{"compound": "K2AlTlI6", "space_group": "R3", "system": "same cell size and shape as K2ScTlI6", "method": "DFT (r2SCAN)", "computed energy gap [eV]": 2.31}
{"compound": "CaCd2Zn2S5", "space_group": "R3m", "method": "hybrid DFT (HSE06)", "V/N [Å^3/atom]": 24.2}
{"compound": "MgZrZn", "space_group": "P4/nmm", "method": "DFT-PBEsol", "lowest optical phonon frequency at Γ (imaginary shown as negative) [cm^-1]": 69.58, "e-ph resistivity at 300 K (I ∥ ab) [μΩ cm]": 20.79, "ρph(300 K) along c [μΩ cm]": 59.60, "electron-phonon coupling constant λ": 0.497, "300 K electron mean free path [nm]": 7.296}
{"compound": "Cd3Hg2ZnS6", "space_group": "P3m1", "method": "HISS+SOC", "average electron effective mass [mₑ]": 0.17}
{"compound": "LiCaRuGa3", "space_group": "R3m", "system": "(0001) biaxial strain, ε = +1.5%", "method": "DFT (r2SCAN)", "density of states N(E) averaged over approximately EF ± 0.2 eV [states/eV per atom]": 0.599, "average in-plane stress (tensile positive) [GPa]": 2.054}
{"compound": "VCr2", "space_group": "Fd-3m", "method": "HSEsol", "computed energy gap [eV]": 0.00}
{"compound": "MnRhTe", "space_group": "F-43m", "method": "RPA@PBEsol", "remark": "doubtful: it includes the strain energy of another functional's geometry", "ΔEf [eV per atom]": -0.36}
{"compound": "Li2BaZrO4", "space_group": "I-42m", "method": "DFT (r2SCAN)", "ΔEf [eV per atom]": -2.86}
{"compound": "NaLaO2", "space_group": "R3m", "method": "DSH", "computed energy gap [eV]": 6.26}
{"compound": "W2RuPt", "space_group": "P4/mmm", "method": "DFT (r2SCAN)", "remark": "without LO-TO splitting", "maximum zone-center phonon frequency (no LO-TO splitting) [cm^-1]": 215}
{"compound": "MnRu4Ga3", "space_group": "R-3m", "system": "same cell size and shape as MnCo4Ga3", "method": "DFT-PBEsol", "density of states N(E) averaged over approximately EF ± 0.2 eV [states/eV per atom]": 0.578, "spin polarization around the Fermi energy [%]": 16.57, "maximum atom-resolved spin moment [μB]": 2.233}
{"compound": "Li2SiSe3", "space_group": "Cc", "method": "DFT (LDA)", "remark": "doubtful: it includes the strain energy of another functional's geometry", "ΔEf [eV per atom]": -0.86}
{"compound": "TiAl", "space_group": "Pnma", "method": "hybrid DFT (HSE06)", "computed energy gap [eV]": 0.00, "experiment": "TiAl (P4/mmm): band gap = 0 eV (metallic, no gap)"}
{"compound": "BaAg2SiSTe3", "space_group": "Cm", "method": "DFT (LDA)", "average electron effective mass [mₑ]": 0.15}
{"compound": "MgSc2SnO6", "space_group": "R3", "method": "DFT-PBEsol", "remark": "doubtful", "harmonic average of the effective mass of holes over crystal directions [mₑ]": 5.474}
{"compound": "TaNi2Al", "space_group": "Immm", "method": "MACE-MPA-0 (machine-learned potential)", "ω_max(Γ) of the simulation cell [cm^-1]": 290.2}
{"compound": "Pt2S3Se", "space_group": "Pm", "method": "rVV10", "remark": "doubtful: the gap is so narrow that the bands may be crossed or inverted", "computed energy gap [eV]": 0.07}
{"compound": "NbOClBr2", "space_group": "C2", "method": "optB88-vdW", "V/N [Å^3/atom]": 24.1}
{"compound": "MgGaAsO", "space_group": "Pca21", "method": "DFT (LDA)", "V/N [Å^3/atom]": 16.3}
{"compound": "RhSn2", "space_group": "Fm-3m", "method": "DFT (r2SCAN)", "density of states N(E) averaged over approximately EF ± 0.2 eV [states/eV per atom]": 0.365, "average band velocity magnitude at EF [10⁵ m/s]": 8.880, "G_Hill [GPa]": 34.08, "VRH Young's modulus [GPa]": 92.96, "elastic stiffness coefficient c11 [GPa]": 163.1, "elastic stiffness coefficient c12 [GPa]": 89.15}
{"compound": "Al3GaSb2Bi2", "space_group": "Fmm2", "system": "-2% axial strain in the [010] direction", "method": "PET-OMat-S (machine-learned potential)", "lowest optical phonon frequency at Γ (imaginary shown as negative) [cm^-1]": 49.65}
{"compound": "CuAgAl2C2O2Cl8", "space_group": "P1", "system": "uniaxial strain ∥ [010]: +1.5%, transverse dimensions constant", "method": "rVV10", "elastic strain energy [meV per atom]": 0.515, "σ_uniaxial (tensile > 0) [GPa]": 0.455}
{"compound": "Pt3Ni2Au", "space_group": "P4/mmm", "system": "at 2.5 GPa", "method": "hybrid DFT (HSE06)", "magnetic moment [μ_B/atom]": 0.52}
{"compound": "ilmenite-type CaPbO3", "space_group": "R-3", "method": "HISS+SOC", "V/N [Å^3/atom]": 14.1}